PtCuPd₄Fe₂ [No. 65], pressurized to 12 GPa; r2SCAN meta-GGA; lattice parameter a: 5.382 Å; b lattice parameter: 7.306 Å; unit cell dimension c: 5.412 Å; mass density: 12.42 g/cm^3; nearest-neighbor distance averaged over all atoms: 2.634 Å; d_min(Pt–first shell): 2.656 Å
Al₂NP [No. 156], pressurized to 7.5 GPa; r2SCAN meta-GGA; lattice parameter a: 3.394 Å; unit cell dimension c: 5.671 Å; mass density: 2.905 g/cm^3; nearest-neighbor distance averaged over all atoms: 1.991 Å; d_min(Al–first shell): 1.870 Å; largest Al–ligand distance in the first coordination shell: 2.014 Å
AlMoN₂ [No. 156]; r2SCAN meta-GGA; lattice parameter a: 2.993 Å; unit cell dimension c: 5.733 Å; mass density: 5.633 g/cm^3; nearest-neighbor distance averaged over all atoms: 1.906 Å
Ba2MgInZn2Ga4 [C222], -0.5% biaxial strain in the (001) plane; r2SCAN meta-GGA; lattice parameter a: 6.439 Å; b lattice parameter: 11.24 Å; unit cell dimension c: 6.505 Å; mass density: 5.808 g/cm^3; nearest-neighbor distance averaged over all atoms: 2.827 Å; d_min(Ba–first shell): 3.458 Å
COS [R3m], at 1.5 GPa; HSE06+D3; lattice parameter a: 5.907 Å; unit cell dimension c: 5.697 Å; mass density: 1.738 g/cm^3; nearest-neighbor distance averaged over all atoms: 1.289 Å; d_min(O–first shell): 1.161 Å; largest O–ligand distance in the first coordination shell: 1.161 Å; vs expt.: COS (F0_2, R3m) at ambient pressure: a = 6.21, c = 5.87 Å (below 135 K)
Al₂BP₂As [No. 156], ε_biax = +1% in the (0001) plane; r2SCAN meta-GGA; lattice parameter a: 3.747 Å; unit cell dimension c: 9.179 Å; mass density: 2.999 g/cm^3; nearest-neighbor distance averaged over all atoms: 2.198 Å; d_min(B–first shell): 1.969 Å; largest B–ligand distance in the first coordination shell: 1.969 Å
WZnN₂ [No. 194]; r2SCAN meta-GGA; lattice parameter a: 2.910 Å; unit cell dimension c: 10.79 Å; mass density: 11.63 g/cm^3; nearest-neighbor distance averaged over all atoms: 2.140 Å; d_min(N–first shell): 2.126 Å; largest N–ligand distance in the first coordination shell: 2.184 Å
Mg2YSi2 [P4/mmm]; r2SCAN meta-GGA; lattice parameter a: 4.175 Å; unit cell dimension c: 5.783 Å; mass density: 3.191 g/cm^3; nearest-neighbor distance averaged over all atoms: 2.635 Å; mean interatomic distance between magnesium and its 8 nearest neighbouring atoms: 2.838 Å
B4P2AsSb [R3m], at 12 GPa; DFT (PBEsol); lattice parameter a: 3.288 Å; unit cell dimension c: 32.38 Å; mass density: 4.960 g/cm^3; nearest-neighbor distance averaged over all atoms: 1.963 Å; d_min(Sb–first shell): 2.100 Å; largest Sb–ligand distance in the first coordination shell: 2.200 Å
SnGeSe4 [C2/m], +0.75% biaxial strain in the (100) plane; r²SCAN+D3(BJ); lattice parameter a: 13.83 Å; b lattice parameter: 3.745 Å; unit cell dimension c: 6.490 Å; mass density: 5.657 g/cm^3; nearest-neighbor distance averaged over all atoms: 2.602 Å; d_min(Se–first shell): 2.570 Å
Ir₅Fe [No. 65], uniaxially strained by +2.4% along [100]; r2SCAN meta-GGA; lattice parameter a: 3.927 Å; b lattice parameter: 11.38 Å; unit cell dimension c: 3.781 Å; mass density: 19.98 g/cm^3; nearest-neighbor distance averaged over all atoms: 2.669 Å; d_min(Fe–first shell): 2.647 Å
C54 titanium digermanide [No. 70], uniaxially strained by -1.5% along [001]; r2SCAN meta-GGA; lattice parameter a: 5.071 Å; b lattice parameter: 8.643 Å; unit cell dimension c: 8.601 Å; mass density: 6.805 g/cm^3; nearest-neighbor distance averaged over all atoms: 2.591 Å; d_min(Ti–first shell): 2.591 Å; vs expt.: TiGe2 (Fddd): a = 8.618, b = 5.037, c = 8.796 Å (powder XRD, on the paper's own axes); unstrained TiGe2 (TiSi2 type, Fddd): density = 6.69 g/cm³ (X-ray)
ordered GaSe₀.₅S₀.₅ [No. 156], uniaxially strained by +0.5% along [11̄00]; r²SCAN+D3(BJ); lattice parameter a: 3.681 Å; unit cell dimension c: 15.77 Å; mass density: 4.511 g/cm^3; nearest-neighbor distance averaged over all atoms: 2.393 Å; d_min(Ga–first shell): 2.354 Å; largest Ga–ligand distance in the first coordination shell: 2.435 Å
AlB₂N₂P [No. 119]; r2SCAN meta-GGA; lattice parameter a: 2.980 Å; unit cell dimension c: 12.63 Å; mass density: 3.184 g/cm^3; nearest-neighbor distance averaged over all atoms: 1.774 Å; d_min(B–first shell): 1.719 Å; largest B–ligand distance in the first coordination shell: 1.905 Å
ordered Sr₂Zn₀.₅Cd₀.₅Bi₂ [No. 8], ε_biax = +1.2% in the (001) plane; r2SCAN meta-GGA; lattice parameter a: 18.27 Å; b lattice parameter: 4.888 Å; unit cell dimension c: 7.885 Å; mass density: 6.436 g/cm^3; nearest-neighbor distance averaged over all atoms: 3.110 Å; d_min(Cd–first shell): 2.956 Å
ordered Sn₀.₂Ge₀.₈ [No. 160], uniaxially strained by -1.6% along [0001]; r2SCAN meta-GGA; lattice parameter a: 4.160 Å; unit cell dimension c: 50.02 Å; mass density: 5.440 g/cm^3; nearest-neighbor distance averaged over all atoms: 2.490 Å; d_min(Sn–first shell): 2.579 Å; largest Sn–ligand distance in the first coordination shell: 2.628 Å
Ag₃Pt [No. 221], ε_biax = -1% in the (111) plane; r2SCAN meta-GGA; lattice parameter a: 4.037 Å; mass density: 13.10 g/cm^3; nearest-neighbor distance averaged over all atoms: 2.836 Å; d_min(Pt–first shell): 2.836 Å; largest Pt–ligand distance in the first coordination shell: 2.873 Å; strain perpendicular to the (111) plane: 0.934 %
hexagonal zinc sulphide, uniaxially strained by +1.2% along [112̄0]; r2SCAN meta-GGA; lattice parameter a: 3.802 Å; unit cell dimension c: 6.230 Å; mass density: 4.115 g/cm^3; nearest-neighbor distance averaged over all atoms: 2.335 Å; d_min(S–first shell): 2.335 Å; largest S–ligand distance in the first coordination shell: 2.339 Å; vs expt.: unstrained ZnS (wurtzite 2H, P63mc): density = 4.09 g/cm³ (X-ray density); unstrained ZnS (wurtzite, P63mc): a = 3.814, c = 6.258 Å (metastable phase, stable above 1020 C)
D03 Fe3Ga [Fm-3m]; r2SCAN meta-GGA; lattice parameter a: 5.794 Å; mass density: 8.102 g/cm^3; nearest-neighbor distance averaged over all atoms: 2.509 Å; d_min(Fe–first shell): 2.509 Å; largest Fe–ligand distance in the first coordination shell: 2.509 Å; vs expt.: a = 5.812 Å
Rh₃Zr₂Y [No. 123]; DFT (PBEsol); lattice parameter a: 3.256 Å; unit cell dimension c: 10.21 Å; mass density: 8.893 g/cm^3; nearest-neighbor distance averaged over all atoms: 2.807 Å; mean interatomic distance between rhodium and its 13 nearest neighbouring atoms: 3.007 Å
TiNiGe [Pnma]; r2SCAN meta-GGA; lattice parameter a: 6.229 Å; b lattice parameter: 3.724 Å; unit cell dimension c: 7.092 Å; mass density: 7.235 g/cm^3; nearest-neighbor distance averaged over all atoms: 2.436 Å; d_min(Ge–first shell): 2.353 Å; vs expt.: a = 6.244, b = 3.747, c = 7.147 Å (powder, experimental cell quoted from ICSD 53862, on the paper's own axes), density = 7.11 g/cm³ (NiTiSi type, 293 K, X-ray density, X-ray diffraction)
matlockite-type BaFCl [No. 129]; r2SCAN meta-GGA; lattice parameter a: 4.405 Å; unit cell dimension c: 7.239 Å; mass density: 4.534 g/cm^3; nearest-neighbor distance averaged over all atoms: 2.843 Å; d_min(Cl–first shell): 3.226 Å; largest Cl–ligand distance in the first coordination shell: 3.360 Å; vs expt.: a = 4.394 Å (PbFCl type), density = 4.51 g/cm³ (tetragonal, 291 K)
Al₂GaAs₃ [No. 119], ε_biax = -1.2% in the (110) plane; r2SCAN meta-GGA; lattice parameter a: 4.014 Å; unit cell dimension c: 16.79 Å; mass density: 4.279 g/cm^3; nearest-neighbor distance averaged over all atoms: 2.445 Å; d_min(Ga–first shell): 2.449 Å; largest Ga–ligand distance in the first coordination shell: 2.449 Å
In₂CuAgAu₂ [No. 5]; DFT (PBEsol); lattice parameter a: 8.924 Å; b lattice parameter: 5.427 Å; unit cell dimension c: 5.253 Å; mass density: 12.24 g/cm^3; nearest-neighbor distance averaged over all atoms: 2.710 Å; angle between the a and c axes of the conventional cell: 122.0 deg
Zr₂N₂O [No. 139]; r2SCAN meta-GGA; lattice parameter a: 4.013 Å; unit cell dimension c: 11.05 Å; mass density: 4.226 g/cm^3; nearest-neighbor distance averaged over all atoms: 2.042 Å
WSSe [No. 160], ε_biax = +1.5% in the (0001) plane; r²SCAN+D3(BJ); lattice parameter a: 3.283 Å; unit cell dimension c: 18.87 Å; mass density: 8.338 g/cm^3; nearest-neighbor distance averaged over all atoms: 2.460 Å; d_min(W–first shell): 2.423 Å; largest W–ligand distance in the first coordination shell: 2.535 Å
Sc₂Se₂Te [No. 71]; r2SCAN meta-GGA; lattice parameter a: 3.979 Å; b lattice parameter: 5.370 Å; unit cell dimension c: 12.66 Å; mass density: 4.610 g/cm^3; nearest-neighbor distance averaged over all atoms: 2.738 Å; mean interatomic distance between tellurium and its 4 nearest neighbouring atoms: 2.910 Å
AgCu₂ [No. 63]; r2SCAN meta-GGA (remark: doubtful: two programs disagree under PBEsol); lattice parameter a: 8.618 Å
Cd₂MgSSe₂ [No. 71]; r2SCAN meta-GGA; lattice parameter a: 3.922 Å; b lattice parameter: 5.537 Å; unit cell dimension c: 11.80 Å; mass density: 5.692 g/cm^3; nearest-neighbor distance averaged over all atoms: 2.728 Å
GaBr₂I [No. 2], pressurized to 4 GPa; HSE06+D3; lattice parameter a: 6.517 Å; b lattice parameter: 6.509 Å; unit cell dimension c: 7.286 Å; mass density: 5.109 g/cm^3; nearest-neighbor distance averaged over all atoms: 2.346 Å; d_min(Ga–first shell): 2.263 Å
1T-NbTe2 [P-3m1], +2.25% uniaxial strain along [11-20]; r²SCAN+D3(BJ); lattice parameter a: 3.696 Å; unit cell dimension c: 6.807 Å; mass density: 7.084 g/cm^3; nearest-neighbor distance averaged over all atoms: 2.794 Å; d_min(Nb–first shell): 2.794 Å; largest Nb–ligand distance in the first coordination shell: 2.807 Å; vs expt.: NbTe2 (P-3m1): a = 3.66 Å (nanostructure); unstrained NbTe2 (C2/m): density = 7.6 g/cm³
CsPbBr3 [Cmcm]; r2SCAN meta-GGA; lattice parameter a: 4.511 Å; b lattice parameter: 14.84 Å; unit cell dimension c: 11.61 Å; mass density: 4.955 g/cm^3; nearest-neighbor distance averaged over all atoms: 3.162 Å; d_min(Br–first shell): 3.013 Å; vs expt.: CsPbBr3 (orthorhombic, Pnma): density = 4.86 g/cm³